| Crystal | Symmetry | measured | Theory | Cell volume per atom [Å3/atom] |
|---|---|---|---|---|
| trigonal In₃N₂ | P3m1, No. 156 | - | r²SCAN+rVV10 | 18 |
| W5Ni2Rh2Ir7 | Pm | - | r²SCAN | 14 |
| thiogallate-type cadmium thioaluminate | - | volume 22.82 Å³/atom (diffraction) | r²SCAN+rVV10 | 22 |
| cubic Pb₂La₂O₇ | Fd3̄m, No. 227 | - | r²SCAN+rVV10 | 15 |
| tetragonal Cu₈Ta₂WS₁₂ | I4̄2m, No. 121 | - | r²SCAN+rVV10 | 20 |
| SrLaScZrO6 | Pc | - | r²SCAN | 14 |
| orthorhombic CsKWS₄ | Pnma, No. 62 | - | HSE06+D3 | 29 |
| cubic CsPaO₃ | Pm3̄m, No. 221 | - | r²SCAN | 17 |
| trigonal PdPtIn₂ | P3̄m1, No. 164 | - | r²SCAN | 19 |
| monoclinic Zn₄TiW₃O₁₂ | Cm, No. 8 | - | r²SCAN | 11 |
| tetragonal YPt₄Al | I4/mmm, No. 139 | - | r²SCAN | 16 |
| orthorhombic Cs₇LiPt₄Br₈Cl₁₆ | Cmm2, No. 35 | - | r²SCAN | 32 |
| orthorhombic CaCdO₂ | Pnma, No. 62 | - | HSE06 | 14 |
| rhombohedral Ir₄Sb₃Te₅ | R3, No. 146 | - | r²SCAN | 22 |
| tetragonal BaCu₁₁ | I4₁/amd, No. 141 | - | r²SCAN | 14 |
| orthorhombic Sr₂PdO₃ | Pmm2, No. 25 | Sr2PdO3 (Immm): volume 15.05 Å³/atom (diffraction) | r²SCAN+rVV10 | 15 |
| cubic magnesium hydride | Fm3̄m, No. 225 | MgH2 (P42/mnm): volume 10.27 Å³/atom (diffraction) | r²SCAN | 9 |
| Ti6Ni17Ge7 | I4mm | - | r²SCAN | 12 |
| NaCrTiO4 | P21/m | - | r²SCAN | 12 |
| orthorhombic BeSiAs₂ | Pna2₁, No. 33 | - | r²SCANh | 19 |
| monoclinic LiLa₂SbO₆ | P2₁/c, No. 14 | volume 12.81 Å³/atom (diffraction) | HSE06 | 13 |
| Zr20PbBiSb12N2 | P31m | - | r²SCAN | 22 |
| triclinic NiGeO₂ | P1, No. 1 | - | r²SCAN+U | 13 |
| ThZrBi | I4/mmm | - | PBEsol | 27 |